Relaxed structures from a DFT study of Ir on B's site in BN (F-43m)

They can include metastable forms and reference structures, such as a clean host or a free molecule. Learned potentials proposed many of the starting structures, and made any amorphous part.

A periodic cell (B139IrN140, charge -1, atomic moments summing to 2.3 μB), relaxed in r2SCAN with forces of up to 0.24 eV/Å left:
280
Lattice="0 -10.829 -7.2194 10.829 7.2194 0 7.2194 0 10.829" pbc="T T T"
N 2.76 -8.072 -6.309
N 1.114 -9.715 -6.105
N 9.716 -4.722 -6.107
B 3.627 -9.015 -5.4
B 1.819 -7.202 -5.405
B 5.416 -7.221 -5.409
B 7.204 -5.426 -5.402
B 8.982 -3.641 -5.373
B 10.861 -1.76 -5.372
N 2.757 -9.919 -4.459
N 0.91 -8.069 -4.463
N 4.522 -8.118 -4.501
N 2.719 -6.307 -4.508
N 6.31 -6.324 -4.502
N 4.519 -4.512 -4.515
N 8.072 -4.519 -4.462
N 6.318 -2.706 -4.514
N 9.927 -2.708 -4.502
B 1.815 -9.01 -3.592
B 3.614 -7.215 -3.605
B 7.216 -7.226 -3.6
B 1.811 -5.413 -3.611
B 5.413 -5.415 -3.606
B 9.011 -5.427 -3.59
B 3.619 -3.613 -3.616
B 7.203 -3.613 -3.592
B 10.826 -3.609 -3.61
B 9.027 -1.806 -3.61
B 10.833 0.022 -3.591
N 2.711 -8.111 -2.697
N 6.318 -8.124 -2.7
N 4.514 -6.315 -2.706
N 8.116 -6.325 -2.694
N 2.718 -4.519 -2.714
N 6.307 -4.511 -2.696
N 9.921 -4.515 -2.701
N 4.526 -2.714 -2.716
N 8.118 -2.705 -2.702
N 11.728 -2.702 -2.706
N 6.32 -0.904 -2.71
N 9.924 -0.895 -2.703
N 8.121 0.901 -2.709
N 11.732 0.919 -2.695
B 3.608 -9.018 -1.804
B 5.414 -7.215 -1.806
B 3.614 -5.416 -1.806
B 7.216 -5.412 -1.803
B 10.826 -5.417 -1.803
B 1.818 -3.626 -1.817
B 5.416 -3.613 -1.802
B 9.022 -3.609 -1.805
B 12.627 -3.607 -1.811
B 3.63 -1.818 -1.817
B 7.22 -1.805 -1.804
B 10.826 -1.8 -1.807
B 5.417 -0.003 -1.807
B 9.022 0.002 -1.804
B 12.633 0.01 -1.801
B 7.219 1.802 -1.805
B 10.828 1.813 -1.801
N 1.112 -1.114 -1.113
N 4.505 -8.111 -0.91
N 8.123 -8.123 -0.901
N 2.705 -6.31 -0.902
N 6.318 -6.306 -0.912
N 9.925 -6.32 -0.899
N 4.523 -4.522 -0.901
N 8.122 -4.51 -0.901
N 11.727 -4.512 -0.904
N 2.758 -2.757 -0.91
N 6.319 -2.707 -0.901
N 9.925 -2.705 -0.903
N 13.52 -2.703 -0.916
N 4.518 -0.907 -0.905
N 8.12 -0.901 -0.9
N 11.725 -0.895 -0.904
N 6.316 0.899 -0.902
N 9.923 0.906 -0.9
N 8.116 2.701 -0.902
N 11.732 2.709 -0.902
N 9.927 4.501 -0.9
B 5.403 -9.011 -0.016
B 3.603 -7.21 -0.004
B 7.216 -7.202 -0.017
B 5.418 -5.413 -0.003
B 9.024 -5.414 0.001
B 12.631 -5.415 0
B 3.627 -3.626 -0.004
B 7.22 -3.609 0.001
B 10.828 -3.608 -0.002
B 14.417 -3.604 -0.021
B 1.847 -1.847 -0.031
B 5.415 -1.807 0.001
B 9.023 -1.804 0
B 12.625 -1.799 -0.007
B 3.61 -0.003 0.001
B 7.217 -0.001 0.002
B 10.824 0.005 -0.001
B 5.408 1.798 0.002
B 9.019 1.805 0.002
B 12.631 1.811 0.001
B 7.199 3.588 0.006
B 10.826 3.612 0.002
B 8.98 5.371 0.032
Ir 10.827 7.218 -0.001
N 6.309 -8.071 0.853
N 4.504 -6.303 0.896
N 8.124 -6.312 0.899
N 11.73 -6.318 0.901
N 2.706 -4.511 0.903
N 6.319 -4.51 0.902
N 9.928 -4.51 0.9
N 13.53 -4.512 0.896
N 4.517 -2.711 0.905
N 8.123 -2.706 0.903
N 11.728 -2.704 0.898
N 15.289 -2.698 0.85
N 2.717 -0.902 0.902
N 6.317 -0.904 0.905
N 9.924 -0.901 0.903
N 13.521 -0.891 0.893
N 4.513 0.899 0.908
N 8.118 0.899 0.906
N 11.724 0.908 0.901
N 6.303 2.691 0.906
N 9.919 2.703 0.908
N 8.07 4.46 0.911
N 11.726 4.504 0.902
B 7.188 -8.982 1.763
B 5.402 -7.199 1.792
B 9.023 -7.22 1.807
B 7.22 -5.414 1.803
B 10.831 -5.413 1.803
B 5.415 -3.609 1.805
B 9.025 -3.61 1.804
B 12.634 -3.607 1.8
B 16.2 -3.578 1.761
B 3.609 -1.803 1.804
B 7.219 -1.806 1.806
B 10.828 -1.803 1.803
B 14.419 -1.789 1.789
B 1.847 0.032 1.849
B 5.413 -0.003 1.81
B 9.022 -0.001 1.807
B 12.625 0.009 1.801
B 7.212 1.796 1.811
B 10.823 1.807 1.808
B 14.431 1.813 1.803
B 9.008 3.59 1.82
B 12.626 3.613 1.803
B 10.794 5.372 1.849
N 6.106 -9.716 2.495
N 8.121 -8.112 2.708
N 6.314 -6.311 2.702
N 9.934 -6.312 2.704
N 4.509 -4.508 2.706
N 8.124 -4.512 2.706
N 11.735 -4.51 2.703
N 15.331 -4.51 2.707
N 6.319 -2.709 2.708
N 9.928 -2.707 2.705
N 13.532 -2.702 2.699
N 4.517 -0.906 2.714
N 8.122 -0.905 2.709
N 11.729 -0.899 2.704
N 15.29 -0.85 2.696
N 6.316 0.896 2.714
N 9.923 0.9 2.71
N 13.52 0.918 2.705
N 8.112 2.692 2.719
N 11.724 2.707 2.712
N 13.533 4.514 2.708
N 11.727 6.319 2.719
N 9.916 4.461 2.76
B 9.069 -8.983 3.642
B 7.22 -7.22 3.606
B 10.851 -7.201 3.614
B 5.412 -5.413 3.606
B 9.029 -5.417 3.606
B 12.642 -5.41 3.609
B 7.221 -3.612 3.608
B 10.834 -3.61 3.605
B 14.441 -3.607 3.606
B 5.416 -1.807 3.611
B 9.026 -1.807 3.609
B 12.636 -1.802 3.603
B 16.201 -1.76 3.574
B 3.628 0.004 3.632
B 7.219 -0.005 3.614
B 10.829 0 3.609
B 14.42 0.023 3.601
B 5.419 1.804 3.619
B 9.02 1.795 3.619
B 12.626 1.812 3.609
B 10.82 3.59 3.633
B 14.435 3.613 3.608
B 12.629 5.418 3.612
N 8.127 -6.316 4.509
N 11.748 -6.305 4.512
N 6.317 -4.513 4.508
N 9.933 -4.514 4.506
N 13.538 -4.512 4.513
N 4.511 -2.709 4.511
N 8.125 -2.712 4.509
N 11.737 -2.708 4.504
N 15.333 -2.708 4.507
N 6.319 -0.906 4.515
N 9.93 -0.906 4.509
N 13.536 -0.897 4.505
N 17.148 -0.891 4.508
N 4.524 0.903 4.529
N 8.121 0.895 4.518
N 11.731 0.902 4.512
N 15.337 0.91 4.51
N 9.924 2.69 4.528
N 13.533 2.71 4.513
N 11.73 4.508 4.52
N 13.538 6.316 4.517
B 7.222 -5.421 5.408
B 10.839 -5.41 5.413
B 5.415 -3.61 5.412
B 9.03 -3.617 5.406
B 12.64 -3.609 5.412
B 7.222 -1.81 5.414
B 10.838 -1.809 5.405
B 14.442 -1.806 5.407
B 5.419 -0.001 5.423
B 9.027 -0.007 5.417
B 12.641 -0.001 5.406
B 16.247 0.002 5.409
B 7.22 1.802 5.421
B 10.828 1.796 5.422
B 14.439 1.808 5.413
B 9.023 3.602 5.423
B 12.633 3.61 5.418
B 14.438 5.414 5.415
N 8.126 -4.526 6.301
N 6.317 -2.713 6.311
N 9.938 -2.717 6.302
N 8.127 -0.91 6.313
N 11.748 -0.905 6.3
N 15.343 -0.902 6.313
N 6.317 0.903 6.318
N 9.932 0.895 6.317
N 13.539 0.903 6.314
N 17.145 0.907 6.318
N 11.733 2.704 6.32
N 15.341 2.71 6.317
N 13.536 4.512 6.319
N 15.337 6.315 6.314
B 7.225 -3.631 7.198
B 9.04 -1.821 7.2
B 12.642 -1.807 7.211
B 7.222 -0.003 7.221
B 10.852 -0.009 7.2
B 14.442 -0.001 7.215
B 9.023 1.797 7.222
B 12.637 1.803 7.22
B 16.243 1.805 7.218
B 10.828 3.605 7.222
B 14.441 3.611 7.221
B 16.247 5.416 7.219
N 8.131 -2.759 8.07
N 6.319 -0.903 8.111
N 9.979 -0.913 8.071
N 8.121 0.897 8.113
N 11.739 0.901 8.118
N 9.927 2.704 8.124
N 13.539 2.707 8.121
N 17.144 2.704 8.118
N 15.342 4.513 8.123
B 7.252 -1.849 8.981
B 9.069 -0.035 8.982
B 10.831 1.799 9.027
B 12.635 3.608 9.023
B 16.245 3.609 9.027
B 14.438 5.417 9.026
N 9.938 0.898 9.929
N 11.736 2.709 9.925
N 13.533 4.508 9.925

A periodic cell (B139IrN140, charge +1, atomic moments summing to 0.8 μB), relaxed in r2SCAN with forces of up to 0.26 eV/Å left:
280
Lattice="0 -10.829 -7.2194 10.829 7.2194 0 7.2194 0 10.829" pbc="T T T"
N 2.74 -8.092 -6.313
N 1.05 -9.78 -6.168
N 9.781 -4.659 -6.17
B 3.629 -9.021 -5.406
B 1.812 -7.202 -5.409
B 5.416 -7.222 -5.414
B 7.202 -5.422 -5.407
B 8.974 -3.611 -5.368
B 10.831 -1.753 -5.368
N 2.738 -9.924 -4.483
N 0.905 -8.091 -4.485
N 4.519 -8.122 -4.508
N 2.713 -6.314 -4.513
N 6.314 -6.321 -4.509
N 4.517 -4.513 -4.517
N 8.093 -4.517 -4.485
N 6.316 -2.705 -4.514
N 9.925 -2.707 -4.511
B 1.81 -9.016 -3.595
B 3.613 -7.219 -3.61
B 7.219 -7.225 -3.606
B 1.808 -5.418 -3.614
B 5.414 -5.416 -3.61
B 9.017 -5.423 -3.593
B 3.618 -3.615 -3.617
B 7.205 -3.607 -3.596
B 10.827 -3.61 -3.605
B 9.018 -1.798 -3.604
B 10.826 0.018 -3.595
N 2.708 -8.118 -2.705
N 6.32 -8.125 -2.704
N 4.515 -6.319 -2.711
N 8.121 -6.322 -2.701
N 2.717 -4.523 -2.715
N 6.314 -4.513 -2.705
N 9.925 -4.513 -2.707
N 4.526 -2.715 -2.715
N 8.12 -2.705 -2.706
N 11.728 -2.705 -2.711
N 6.319 -0.902 -2.709
N 9.924 -0.899 -2.706
N 8.12 0.903 -2.708
N 11.732 0.91 -2.702
B 3.607 -9.022 -1.807
B 5.416 -7.217 -1.811
B 3.616 -5.421 -1.807
B 7.22 -5.411 -1.806
B 10.828 -5.416 -1.802
B 1.825 -3.638 -1.815
B 5.422 -3.615 -1.804
B 9.023 -3.608 -1.803
B 12.627 -3.61 -1.809
B 3.641 -1.826 -1.814
B 7.221 -1.803 -1.803
B 10.824 -1.802 -1.805
B 5.42 -0.002 -1.807
B 9.021 0.001 -1.803
B 12.632 0.004 -1.803
B 7.218 1.802 -1.807
B 10.828 1.805 -1.803
N 1.132 -1.134 -1.068
N 4.506 -8.114 -0.912
N 8.123 -8.124 -0.9
N 2.706 -6.315 -0.904
N 6.32 -6.31 -0.913
N 9.926 -6.318 -0.901
N 4.527 -4.526 -0.904
N 8.124 -4.511 -0.903
N 11.729 -4.512 -0.904
N 2.765 -2.765 -0.907
N 6.321 -2.709 -0.902
N 9.925 -2.706 -0.904
N 13.522 -2.705 -0.915
N 4.518 -0.909 -0.904
N 8.121 -0.901 -0.902
N 11.726 -0.899 -0.906
N 6.317 0.9 -0.903
N 9.924 0.904 -0.903
N 8.119 2.704 -0.903
N 11.735 2.705 -0.903
N 9.932 4.505 -0.9
B 5.401 -9.01 -0.024
B 3.603 -7.212 -0.004
B 7.22 -7.198 -0.02
B 5.421 -5.414 -0.004
B 9.027 -5.411 -0.001
B 12.63 -5.415 -0.002
B 3.639 -3.637 0.001
B 7.223 -3.609 0.001
B 10.827 -3.608 -0.002
B 14.414 -3.607 -0.023
B 1.886 -1.887 -0.004
B 5.422 -1.81 0.002
B 9.023 -1.804 0
B 12.623 -1.801 -0.006
B 3.623 -0.009 0.003
B 7.22 -0.002 0.001
B 10.824 0.001 -0.001
B 5.415 1.799 -0.001
B 9.021 1.801 0
B 12.634 1.803 0.002
B 7.202 3.591 -0.002
B 10.833 3.598 0.004
B 8.969 5.359 0.011
N 6.305 -8.076 0.86
N 4.505 -6.305 0.896
N 8.124 -6.313 0.899
N 11.73 -6.318 0.901
N 2.709 -4.515 0.904
N 6.321 -4.512 0.903
N 9.928 -4.51 0.901
N 13.531 -4.511 0.897
N 4.521 -2.714 0.906
N 8.123 -2.707 0.903
N 11.728 -2.705 0.899
N 15.293 -2.694 0.858
N 2.72 -0.91 0.904
N 6.319 -0.904 0.904
N 9.925 -0.901 0.902
N 13.521 -0.892 0.894
N 4.514 0.899 0.905
N 8.12 0.901 0.903
N 11.725 0.906 0.901
N 6.31 2.697 0.903
N 9.923 2.705 0.904
N 8.09 4.48 0.907
N 11.736 4.5 0.904
B 7.189 -8.945 1.749
B 16.164 -3.579 1.747
B 5.395 -7.189 1.795
B 9.029 -7.211 1.799
B 7.221 -5.41 1.803
B 10.83 -5.412 1.801
B 5.42 -3.611 1.808
B 9.025 -3.608 1.804
B 12.629 -3.607 1.8
B 3.623 -1.813 1.813
B 7.222 -1.806 1.806
B 10.826 -1.803 1.803
B 14.407 -1.783 1.793
B 5.42 -0.005 1.809
B 9.023 -0.002 1.806
B 12.622 0.009 1.803
B 7.217 1.797 1.807
B 10.825 1.803 1.808
B 14.433 1.811 1.806
B 9.016 3.589 1.815
B 12.638 3.6 1.813
B 1.856 0.001 1.854
B 10.825 5.364 1.854
N 6.085 -9.694 2.537
N 8.116 -8.116 2.709
N 6.312 -6.311 2.705
N 9.93 -6.315 2.704
N 4.511 -4.51 2.708
N 8.123 -4.512 2.707
N 11.733 -4.511 2.704
N 15.334 -4.505 2.708
N 6.32 -2.709 2.71
N 9.927 -2.707 2.706
N 13.531 -2.701 2.702
N 4.519 -0.906 2.713
N 8.122 -0.904 2.709
N 11.727 -0.899 2.706
N 15.282 -0.843 2.701
N 6.318 0.898 2.71
N 9.924 0.901 2.709
N 13.518 0.92 2.707
N 8.118 2.698 2.712
N 11.727 2.707 2.712
N 9.921 4.482 2.737
N 13.538 4.51 2.71
N 11.731 6.316 2.709
B 9.081 -8.97 3.62
B 7.214 -7.207 3.61
B 10.848 -7.203 3.606
B 5.41 -5.408 3.61
B 9.027 -5.412 3.605
B 12.636 -5.411 3.606
B 7.221 -3.61 3.609
B 10.83 -3.609 3.605
B 14.427 -3.602 3.61
B 5.42 -1.808 3.613
B 9.025 -1.806 3.608
B 12.629 -1.799 3.606
B 16.162 -1.722 3.603
B 3.627 -0.004 3.627
B 7.221 -0.004 3.612
B 10.827 0.001 3.61
B 14.409 0.032 3.608
B 5.42 1.802 3.614
B 9.023 1.797 3.615
B 12.626 1.811 3.613
B 10.828 3.593 3.628
B 14.439 3.609 3.613
B 12.638 5.409 3.617
N 8.123 -6.317 4.509
N 11.741 -6.31 4.51
N 6.316 -4.512 4.511
N 9.93 -4.514 4.507
N 13.537 -4.511 4.511
N 4.512 -2.708 4.514
N 8.123 -2.709 4.512
N 11.734 -2.707 4.507
N 15.329 -2.7 4.51
N 6.32 -0.905 4.516
N 9.927 -0.904 4.512
N 13.531 -0.895 4.51
N 17.139 -0.889 4.512
N 4.52 0.902 4.521
N 8.122 0.898 4.516
N 11.728 0.904 4.514
N 15.334 0.913 4.514
N 9.925 2.698 4.522
N 13.533 2.711 4.515
N 11.731 4.51 4.517
N 13.538 6.315 4.515
B 7.218 -5.416 5.409
B 10.834 -5.411 5.411
B 5.413 -3.61 5.413
B 9.028 -3.615 5.405
B 12.634 -3.607 5.412
B 7.221 -1.808 5.414
B 10.835 -1.807 5.406
B 14.428 -1.796 5.417
B 5.418 -0.003 5.418
B 9.026 -0.003 5.414
B 12.636 0.004 5.411
B 16.235 0.014 5.419
B 7.222 1.802 5.416
B 10.829 1.802 5.419
B 14.436 1.811 5.417
B 9.026 3.605 5.419
B 12.634 3.61 5.418
B 14.439 5.411 5.416
N 8.124 -4.524 6.304
N 6.317 -2.71 6.317
N 9.936 -2.716 6.304
N 8.125 -0.907 6.32
N 11.743 -0.904 6.305
N 15.338 -0.899 6.316
N 6.317 0.903 6.322
N 9.928 0.899 6.32
N 13.537 0.905 6.317
N 17.143 0.908 6.319
N 11.731 2.707 6.319
N 15.34 2.711 6.319
N 13.536 4.513 6.319
N 15.34 6.316 6.318
B 7.222 -3.633 7.197
B 9.041 -1.821 7.194
B 12.64 -1.805 7.215
B 7.221 -0.002 7.219
B 10.853 -0.004 7.199
B 14.437 0.003 7.22
B 9.03 1.806 7.22
B 12.637 1.806 7.218
B 16.239 1.806 7.22
B 10.831 3.61 7.219
B 14.437 3.609 7.219
B 16.24 5.409 7.218
N 8.135 -2.754 8.078
N 6.324 -0.896 8.135
N 9.974 -0.917 8.079
N 8.115 0.893 8.136
N 11.737 0.901 8.119
N 9.927 2.705 8.124
N 13.537 2.708 8.121
N 17.145 2.705 8.119
N 15.342 4.513 8.124
B 7.25 -1.885 8.969
B 9.104 -0.033 8.969
B 10.839 1.806 9.019
B 12.634 3.609 9.02
B 16.239 3.6 9.02
B 14.429 5.412 9.018
N 9.934 0.894 9.929
N 11.735 2.707 9.925
N 13.534 4.511 9.924
Ir 7.216 0 10.727

A periodic cell (B63IrN64, charge +2), relaxed in HSE06:
128
Lattice="-7.2194 0 7.2194 0 7.2194 7.2194 -7.2194 7.2194 0" pbc="T T T"
Ir -7.224 7.216 0.022
B -1.816 3.615 1.809
B -3.604 5.404 1.809
B -0.007 1.87 1.867
B -5.35 7.211 1.867
N -2.712 2.705 2.703
N -4.515 4.508 2.703
N -6.323 6.315 2.704
N -8.123 8.117 2.704
B -1.817 1.81 3.616
B -3.613 3.607 3.607
B -0.01 3.608 3.609
B -9.031 5.408 3.625
B -5.41 5.403 3.616
B -1.816 5.404 3.597
B -7.223 7.216 3.62
B -3.612 7.209 3.608
B -5.415 9.024 3.626
N -4.515 2.705 4.506
N -6.319 4.509 4.508
N -2.712 4.508 4.506
N -8.126 6.314 4.509
N -4.516 6.312 4.507
N -9.93 8.121 4.508
N -6.321 8.118 4.509
N -8.127 9.923 4.508
B -0.008 5.351 5.348
B -1.868 7.211 5.349
B -3.604 1.81 5.404
B -9.031 3.622 5.411
B -5.411 3.615 5.404
B -1.816 3.598 5.404
B -10.817 5.409 5.411
B -7.22 5.414 5.415
B -3.623 5.404 5.404
B -9.025 7.219 5.415
B -5.421 7.213 5.415
B -7.226 9.018 5.415
B -3.629 9.024 5.41
B -5.416 10.81 5.41
N -6.322 2.707 6.313
N -8.125 4.511 6.313
N -4.517 4.509 6.31
N -9.928 6.314 6.312
N -6.321 6.314 6.312
N -2.715 6.315 6.312
N -11.732 8.118 6.313
N -8.126 8.119 6.312
N -4.518 8.118 6.312
N -9.93 9.923 6.31
N -6.321 9.922 6.312
N -8.124 11.725 6.313
B -5.354 1.866 7.207
B -7.223 3.62 7.216
B -3.614 3.607 7.207
B -1.873 5.347 7.207
B -9.025 5.414 7.22
B -5.421 5.414 7.214
B -10.819 7.217 7.216
B -7.223 7.216 7.216
B -3.628 7.216 7.216
B -9.025 9.018 7.214
B -5.421 9.018 7.219
B -1.872 9.085 7.215
B -7.224 10.812 7.216
B -3.614 10.826 7.221
B -5.354 12.567 7.215
N -8.124 2.707 8.115
N -9.93 4.509 8.118
N -6.321 4.511 8.117
N -11.732 6.315 8.115
N -8.125 6.314 8.117
N -4.518 6.314 8.117
N -9.928 8.119 8.117
N -6.321 8.118 8.117
N -2.715 8.117 8.115
N -11.711 9.948 8.124
N -8.126 9.922 8.117
N -4.516 9.923 8.118
N -9.955 11.704 8.124
N -6.323 11.725 8.115
N -13.378 8.279 8.274
N -8.288 13.373 8.274
B -5.416 3.625 9.025
B -7.226 5.414 9.019
B -3.632 5.409 9.025
B -9.025 7.213 9.019
B -5.421 7.219 9.018
B -10.814 9.023 9.025
B -7.22 9.018 9.018
B -3.623 9.029 9.028
B -9.03 10.807 9.025
B -5.411 10.817 9.028
B -1.877 7.221 9.086
B -7.22 12.562 9.086
N -8.127 4.509 9.921
N -9.93 6.312 9.921
N -6.321 6.314 9.92
N -11.71 8.123 9.948
N -8.126 8.119 9.92
N -4.516 8.12 9.921
N -13.536 9.949 9.947
N -9.93 9.923 9.923
N -6.319 9.923 9.921
N -11.736 11.729 9.923
N -8.13 11.702 9.947
N -9.956 13.528 9.948
B -5.416 5.409 10.811
B -7.223 7.216 10.812
B -3.615 7.223 10.828
B -9.03 9.023 10.811
B -5.411 9.028 10.817
B -10.833 10.826 10.828
B -7.217 10.824 10.828
N -8.125 6.314 11.722
N -9.951 8.123 11.706
N -6.322 8.118 11.722
N -11.735 9.924 11.729
N -8.13 9.945 11.706
N -13.536 11.707 11.706
N -9.93 11.728 11.729
N -11.714 13.528 11.705
B -5.358 7.222 12.568
B -7.219 9.081 12.568
N -8.271 8.263 13.382
N -13.394 13.388 13.381
N -9.953 9.946 13.53
N -11.713 11.706 13.529

A periodic cell (B63IrN64, charge +1, net moment 1 μB), relaxed in HSE06 with forces of up to 0.14 eV/Å left:
128
Lattice="-7.2194 0 7.2194 0 7.2194 7.2194 -7.2194 7.2194 0" pbc="T T T"
B -3.608 3.609 0.005
B -3.618 1.809 1.816
B -5.409 3.6 1.816
B -1.809 3.62 1.816
B -3.6 5.41 1.816
N -2.708 2.709 2.712
N -4.509 4.511 2.712
N -6.317 6.318 2.707
N -8.119 8.121 2.708
B -5.412 1.806 3.617
B -1.807 1.808 3.617
B -7.217 3.615 3.608
B -3.609 3.61 3.615
B -9.024 5.414 3.62
B -5.41 5.411 3.616
B -1.806 5.413 3.617
B -10.822 7.22 3.608
B -7.218 7.219 3.616
B -3.613 7.218 3.608
B -5.413 9.026 3.619
B -7.219 10.824 3.607
N -4.512 2.707 4.517
N -6.316 4.514 4.513
N -2.706 4.513 4.517
N -8.12 6.318 4.512
N -4.513 6.317 4.513
N -9.924 8.122 4.513
N -6.316 8.121 4.512
N -8.121 9.925 4.513
B -7.246 1.878 5.368
B -9.033 3.629 5.413
B -5.411 3.617 5.413
B -10.809 5.405 5.413
B -7.218 5.418 5.418
B -3.615 5.413 5.413
B -9.02 7.22 5.418
B -5.416 7.219 5.418
B -10.821 9.026 5.413
B -7.219 9.021 5.418
B -3.627 9.035 5.414
B -9.025 10.821 5.413
B -5.403 10.809 5.413
N -6.323 2.715 6.321
N -8.123 4.517 6.317
N -4.513 4.514 6.316
N -9.921 6.315 6.317
N -6.317 6.318 6.318
N -2.712 6.325 6.321
N -11.724 8.114 6.321
N -8.119 8.121 6.318
N -4.515 8.124 6.317
N -9.924 9.924 6.316
N -6.314 9.922 6.317
N -8.113 11.724 6.32
B -9.095 1.879 7.218
B -7.223 3.623 7.225
B -3.609 3.61 7.215
B -9.021 5.417 7.226
B -5.416 5.418 7.221
B -10.816 7.214 7.225
B -7.218 7.219 7.223
B -3.62 7.224 7.225
B -9.02 9.021 7.221
B -5.415 9.022 7.226
B -12.584 9.074 7.226
B -7.213 10.816 7.225
B -9.072 12.583 7.226
B -5.341 12.56 7.218
N -8.125 2.722 8.124
N -9.924 4.515 8.128
N -6.317 4.516 8.124
N -11.719 6.312 8.123
N -8.12 6.318 8.125
N -4.515 6.318 8.124
N -9.922 8.121 8.124
N -6.317 8.121 8.125
N -2.718 8.126 8.123
N -11.708 9.949 8.124
N -8.12 9.922 8.124
N -4.513 9.925 8.128
N -9.948 11.709 8.124
N -6.311 11.718 8.124
N -13.397 8.263 8.26
N -8.258 13.396 8.258
B -5.413 3.622 9.028
B -7.221 5.418 9.029
B -3.621 5.413 9.027
B -9.02 7.217 9.029
B -5.417 7.222 9.029
B -10.816 9.025 9.027
B -7.216 9.021 9.029
B -9.024 10.816 9.027
B -7.218 1.852 9.068
B -12.587 7.22 9.067
B -1.849 7.219 9.067
B -7.22 12.587 9.068
N -8.122 4.517 9.933
N -9.922 6.316 9.933
N -6.316 6.318 9.93
N -11.711 8.124 9.943
N -8.12 8.121 9.93
N -4.515 8.123 9.933
N -13.534 9.946 9.943
N -9.927 9.927 9.922
N -6.315 9.922 9.933
N -11.729 11.73 9.922
N -8.122 11.712 9.943
N -9.944 13.535 9.943
B -5.407 5.407 10.814
B -7.218 7.219 10.833
B -9.03 9.032 10.814
B -10.828 10.829 10.827
N -8.112 6.325 11.748
N -9.959 8.132 11.7
N -6.324 8.114 11.748
N -11.732 9.925 11.726
N -8.129 9.962 11.7
N -13.526 11.696 11.699
N -9.924 11.733 11.726
N -11.696 13.527 11.7
B -9.093 7.248 12.588
B -14.409 12.561 12.587
B -12.562 14.41 12.588
N -8.336 8.341 13.384
N -13.319 13.317 13.383
N -9.965 9.967 13.536
N -11.69 11.691 13.535
Ir -7.218 7.219 14.349

A periodic cell (B63IrN64, net moment 2 μB), relaxed in HSE06:
128
Lattice="-7.2194 0 7.2194 0 7.2194 7.2194 -7.2194 7.2194 0" pbc="T T T"
B -3.61 3.609 0.002
Ir -7.219 7.218 0.001
N -2.707 2.707 2.705
N -4.512 4.511 2.706
N -6.324 6.323 2.696
N -8.115 8.115 2.696
B -5.417 1.802 3.616
B -1.803 1.802 3.605
B -3.61 3.609 3.61
B -9.029 5.409 3.62
B -5.416 5.416 3.605
B -1.802 5.416 3.616
B -7.219 7.219 3.604
B -5.41 9.029 3.619
N -4.512 2.707 4.511
N -6.318 4.516 4.507
N -2.707 4.512 4.511
N -8.121 6.317 4.508
N -4.516 6.317 4.507
N -9.922 8.121 4.507
N -6.317 8.121 4.508
N -8.121 9.922 4.506
B -9.032 3.623 5.413
B -5.415 3.616 5.41
B -10.815 5.406 5.414
B -7.219 5.417 5.412
B -3.617 5.415 5.411
B -9.022 7.219 5.413
B -5.417 7.218 5.413
B -10.822 9.023 5.41
B -7.22 9.021 5.413
B -3.623 9.032 5.414
B -9.023 10.821 5.41
B -5.406 10.815 5.414
N -6.319 2.722 6.315
N -8.123 4.517 6.314
N -4.515 4.514 6.311
N -9.921 6.316 6.314
N -6.318 6.318 6.314
N -2.722 6.319 6.316
N -11.716 8.119 6.315
N -8.12 8.12 6.314
N -4.518 8.122 6.314
N -9.924 9.923 6.311
N -6.316 9.92 6.314
N -8.119 11.716 6.315
B -7.22 3.619 7.22
B -3.61 3.609 7.216
B -9.022 5.416 7.223
B -5.416 5.416 7.218
B -10.819 7.219 7.22
B -7.219 7.219 7.22
B -3.619 7.219 7.22
B -9.022 9.022 7.218
B -5.416 9.022 7.223
B -12.576 9.081 7.228
B -7.219 10.818 7.22
B -9.082 12.575 7.228
N -8.121 2.722 8.12
N -9.924 4.514 8.125
N -6.316 4.517 8.122
N -11.716 6.317 8.121
N -8.12 6.318 8.122
N -4.518 6.315 8.122
N -9.921 8.122 8.122
N -6.318 8.12 8.122
N -2.722 8.121 8.12
N -8.123 9.92 8.122
N -4.515 9.923 8.125
N -11.695 9.963 8.12
N -9.963 11.694 8.121
N -6.318 11.716 8.12
N -13.335 8.322 8.27
N -8.324 13.334 8.271
B -9.023 3.617 9.03
B -5.407 3.623 9.028
B -10.821 5.415 9.03
B -7.22 5.417 9.028
B -3.623 5.407 9.028
B -9.021 7.219 9.028
B -5.417 7.219 9.028
B -10.815 9.031 9.028
B -7.219 9.021 9.028
B -3.617 9.023 9.03
B -9.031 10.815 9.028
B -5.415 10.821 9.03
B -12.584 7.245 9.055
B -14.411 9.074 9.055
B -7.246 12.582 9.056
B -9.074 14.412 9.055
N -8.121 4.516 9.93
N -9.922 6.317 9.93
N -6.317 6.316 9.929
N -8.122 8.121 9.929
N -4.516 8.121 9.93
N -9.926 9.926 9.927
N -6.317 9.921 9.931
N -11.732 11.731 9.927
N -11.702 8.126 9.952
N -13.531 9.956 9.952
N -8.127 11.701 9.952
N -9.956 13.531 9.952
B -10.829 7.223 10.83
B -7.219 7.219 10.836
B -9.029 9.029 10.821
B -14.435 10.829 10.83
B -10.829 10.828 10.83
B -7.223 10.828 10.83
B -12.629 12.628 10.821
B -10.829 14.434 10.83
N -8.115 6.323 11.741
N -9.956 8.127 11.705
N -6.323 8.115 11.742
N -11.732 9.926 11.73
N -8.128 9.955 11.705
N -13.53 11.702 11.705
N -9.927 11.731 11.73
N -11.702 13.529 11.705
B -9.074 7.247 12.604
B -7.248 9.075 12.604
B -14.41 12.583 12.604
B -12.583 14.41 12.604
N -8.323 8.323 13.389
N -13.335 13.334 13.39
N -9.964 9.964 13.537
N -11.694 11.693 13.537
B -9.083 9.083 14.427
B -12.575 12.574 14.427
